compound  space group  case  method  remark  result  experimental value
HfWO5  Pmm2  N substituting for O (site 6 of 6), 5% N  DFT-PBE  -  total magnetic moment per cell 1.001 μ_B; largest on-site spin moment 0.270 μ_B  -
WS2 (tungsten disulfide)  -  neutral V_{S} center in a sheet, 36-atom cell  DFT-PBEsol  -  conduction band minimum below the vacuum level 4.37 eV  -
MoWN2  P63/mmc  -  DFT-PBE  doubtful: the average over energy may be far from the value at the Fermi level itself, and can even change the other way  density of electronic states g(E) within roughly 0.4 eV on either side of the Fermi level 0.387 states/eV per atom  -
SnGeSe2  Pmc21  -  DFT (LDA)  -  volume per atom 23.7 Å³ per atom  -
Rb2SrZnF6  P4/mmm  -  PET-MAD-S 1.6 (machine-learned potential)  -  volume per atom 17.6 Å³ per atom  -
Pt3Se2S4  -  sheet  PW91  -  ionization energy 6.13 eV  -
In4AgNi(100) slab  I422  10.2 Å film  DFT-PBEsol  -  E_vac − EF 3.96 eV  -
VHf2Se6  -  2D sheet  DFT-PBEsol  doubtful: it includes the strain energy of another functional's geometry  formation energy -1.04 eV per atom  -
ScN (scandium nitride)  -  film, in (001) orientation,, about 11 Å thick, with In for the outermost Sc  WC+SOC  -  theoretical band-gap energy 0.21 eV  -
SiGe  P3m1  B_{Si} center, 1 in 18  DFT-PBE  -  theoretical largest spacing between adjacent energy levels near the Fermi level 0.318 eV; theoretical energy gap between occupied and unoccupied states 0.000 eV  Si0.5Ge0.5 (alloy, amorphous): optical gap = 1.43 eV (film, hydrogenated a-Si,Ge:H, about 50 at.% Ge, magnetron sputtered, Tauc plot)
Ga4AsP3  P-43m  -  GFN1-xTB (tight binding)  -  volume per atom 22.8 Å³ per atom  -
MoWSi4(010) slab  Cmmm  15.7 Å film  DFT-PBE  -  density of electronic states g(E) within roughly 0.2 eV on either side of the Fermi level 0.321 states/eV per atom  -
Hg2Mg3S2Te3  Cm  -  SevenNet-0 (machine-learned potential)  -  volume per atom 30.8 Å³ per atom  -
GeSe (germanium selenide)  -  Al_{Ge} center in a sheet, 5.56% Al  MS2  -  E_vac − EF 3.59 eV  -
SnGe(10-10) slab  P63mc  11.2 Å film, hydrogen-capped  r2SCAN+D3(BJ)  -  conduction band minimum below the vacuum level 3.78 eV  -
MnFe2CoNi2  P2/m  (001) surface, 18.3 Å film  DFT-PBE  -  surface energy γ 1.84 J/m²  -
Mg2Li3  -  film, in (110) orientation,, about 9 Å thick  DFT-PBEsol  -  density of electronic states g(E) within roughly 0.2 eV on either side of the Fermi level 0.552 states/eV per atom  -
CdI2-type hafnium diselenide  -  2D sheet, 2 layers  DFT (LDA)  -  theoretical band-gap energy 0.37 eV  bulk HfSe2 (P-3m1): band gap = 1.0 eV (295 K, scanning tunnelling spectroscopy)
RhPd  -  (110) film, about 8 Å thick ({100} on the underlying cubic axes)  DFT-PBE  -  theoretical band-gap energy 0.00 eV  -
TaSe2  -  Cl substituting for Se in a sheet, 7.14% Cl  DFT-PBEsol  -  geometric thickness (center to center of the outermost atoms) 3.364 Å; average distance from the impurity site to the 3 nearest atoms 2.545 Å; ΔA_atom/A_atom -0.758 %  -
thiospinel tricobalt tetrasulfide  -  -  DFT-PBE  -  density of electronic states g(E) within roughly 0.4 eV on either side of the Fermi level 0.663 states/eV per atom  -
CuAu-ordered AlGaN2  -  -  DFT-PBEsol  -  a 3.142 Å; unit-cell parameter c 4.424 Å  -
TiO2-II  Pbcn  neutral Ti vacancy, 24-atom cell  DFT-PBEsol  -  theoretical largest spacing between adjacent energy levels near the Fermi level 2.176 eV; theoretical energy gap between occupied and unoccupied states 0.000 eV  TiO2 (Pbcn): band gap = 3.18 eV (powder, nanostructure, valence-loss EELS and UV-VIS diffuse reflectance)
GaIn2As3(100) slab  Imm2  8.4 Å film  DFT-HSE06  -  theoretical smallest direct gap 1.672 eV  -